{"formula": "Sn₂O₃ (tin sesquioxide)", "sg": "R3̄", "case": "+2.4% biaxial strain in the (0001) plane", "xc": "DFT-LDA", "remark": "doubtful: it relaxed to a cell whose proportions differ from the given one's by over 8%", "volume [Å³ per atom]": 16}
{"formula": "WRuNi2", "sg": "Cmmm", "xc": "HSE06 hybrid DFT", "volume [Å³ per atom]": 12}
{"formula": "O (oxygen)", "sg": "P4₂/mnm", "case": "at 3 GPa", "xc": "rVV10", "remark": "doubtful: two programs disagree under rVV10", "volume [Å³ per atom]": 13}
{"formula": "AgGeP", "sg": "R3m", "xc": "r2SCAN meta-GGA", "volume [Å³ per atom]": 22}
{"formula": "ordered Hf₀.₂₅Zr₀.₂₅Ti₀.₅N", "sg": "I4/mmm", "xc": "PET-OMAD-S (machine-learned potential)", "volume [Å³ per atom]": 11}
{"formula": "KH₂N", "sg": "P2₁/m", "xc": "r2SCAN+D4", "volume [Å³ per atom]": 13, "measured": "volume = 13.86 Å³/atom (diffraction)"}
{"formula": "KPt₂Se₃", "sg": "R3̄m", "xc": "PET-OMat-S (machine-learned potential)", "volume [Å³ per atom]": 27}
{"formula": "LiLa₂CuO₂S₂", "sg": "P4̄m2", "xc": "PBEsol+D3(BJ)", "volume [Å³ per atom]": 16}
{"formula": "Sr3CuAg2As3", "sg": "R32", "xc": "PET-OMat-S (machine-learned potential)", "volume [Å³ per atom]": 25}
{"formula": "Mg3Zn5Ge4", "sg": "P-43m", "xc": "r2SCAN meta-GGA", "volume [Å³ per atom]": 19}
{"formula": "WTi₄", "sg": "C2/m", "xc": "DFT (PBEsol)", "volume [Å³ per atom]": 16}
{"formula": "ordered Zn₀.₅Hg₀.₅BiAs", "sg": "Pm", "xc": "optPBE-vdW", "volume [Å³ per atom]": 27}
{"formula": "YRhSi", "sg": "P4/nmm", "xc": "r2SCAN meta-GGA", "volume [Å³ per atom]": 19}
{"formula": "WRuPtPd", "sg": "Pmmm", "xc": "TM", "volume [Å³ per atom]": 15}
{"formula": "Ru₅Pt₃", "sg": "Amm2", "xc": "MACE-MPA-0 (machine-learned potential)", "volume [Å³ per atom]": 14}
{"formula": "Cd₂HgZn₃S₆", "sg": "P3m1", "xc": "Stillinger-Weber (force field)", "volume [Å³ per atom]": 22}
{"formula": "Bi2OS2", "sg": "P4/nmm", "case": "+2% biaxial strain in the (001) plane", "xc": "rVV10", "volume [Å³ per atom]": 23}
{"formula": "LaLuP₂", "sg": "P4/mmm", "xc": "PET-MAD-S 1.6 (machine-learned potential)", "volume [Å³ per atom]": 24}
{"formula": "α-copper indium diselenide", "xc": "r2SCAN0", "volume [Å³ per atom]": 24, "measured": "volume = 24.24 Å³/atom (diffraction)"}
{"formula": "ordered In₀.₂₅Ga₀.₅Al₀.₂₅As", "sg": "C2/m", "xc": "r2SCAN meta-GGA", "volume [Å³ per atom]": 20}
{"formula": "B₄N₃As", "sg": "P3m1", "case": "+2.4% biaxial strain in the (0001) plane", "xc": "PET-MAD-S 1.6 (machine-learned potential)", "volume [Å³ per atom]": 8}
{"formula": "CaO₂ (calcium peroxide)", "sg": "Immm", "case": "-2.25% biaxial strain in the (100) plane", "xc": "DFT (PBEsol)", "volume [Å³ per atom]": 12}
{"formula": "PbGe₃", "sg": "Cmcm", "xc": "PET-MAD-S 1.6 (machine-learned potential)", "volume [Å³ per atom]": 28}
{"formula": "ordered PbS₀.₂Se₀.₆Te₀.₂", "sg": "R3m", "xc": "PET-OMat-S (machine-learned potential)", "volume [Å³ per atom]": 30}